Formula	Symmetry	Theory	Remark	Result	measured
Zn2MoO4(TeO3)	P2_1	LAK	-	cell parameter a 5.194 Å; lattice parameter b 8.507 Å; c 7.342 Å; beta 99.36 °	-
monoclinic MgWO4	-	HSEsol	-	isotropic shear modulus 71.6 GPa; orientation-averaged Young's modulus 186 GPa; ν (polycrystalline) 0.299; C11 238 GPa; C12 106 GPa; C13 108 GPa	-
rocksalt EuTe	-	AM05	-	computed bandgap 0.00 eV	band gap = 2.0 eV (4f-5d, optical spectroscopy)
zero-dimensional perovskite Cs4PbBr6	-	revPBE	-	volume per atom 50.0 Å³/atom	volume = 42.84 Å³/atom (diffraction)
BaTi5O11	P21/c	r²SCANh	-	computed direct band gap 4.04 eV	-
LaCu2	P6/mmm	r²SCAN	-	formation energy from the elements -0.19 eV per atom	-
kotoite-type Ni3(BO3)2	-	HSEsol	-	low-frequency dielectric constant 7.2	-
PrLuSe3	Cmcm	rVV10	-	cell parameter a 4.078 Å; lattice parameter b 13.233 Å; c 10.062 Å	a = 4.005, b = 12.996, c = 9.865 Å (193 K, diffraction, on the paper's own axes)
Fe2As	P4/nmm	rVV10	-	cell parameter a 3.710 Å; c 5.790 Å	a = 3.634, c = 5.985 Å (Cu2Sb type)
diamond-cubic Ge	-	BLYP	-	C33 87.8 GPa; C44 48.3 GPa; C66 48.3 GPa	C44 = 67.1 GPa (at room temperature, by ultrasonic waves, on a single crystal)
rock-salt BaS	Fm-3m	BEEF-vdW	-	formation energy from the elements -2.23 eV per atom	formation enthalpy = -464 kJ/mol (298 K)
rock-salt RbH	Fm-3m	r²SCAN+D4	-	cell parameter a 5.957 Å	a = 6.037 Å (X-ray diffraction)
inverse spinel MgFe2O4	Imma	HSE06	-	optical dielectric constant 4.67	-
SbSeI	Pnma	optB88-vdW	without LO-TO splitting	top zone-centre optical mode 201 cm^-1	SbSeI (Pnma): highest zone-centre phonon = 207 cm⁻¹ (film, Raman)
delafossite LaCuO2	R-3m	BLYP	without LO-TO splitting	top zone-centre optical mode 604 cm^-1	highest zone-centre phonon = 652 cm⁻¹ (3-layer polytype, powder, Raman)
C16 Zr2Ni	-	r²SCAN	-	spin moment per Ni atom 0.00 μ_B	-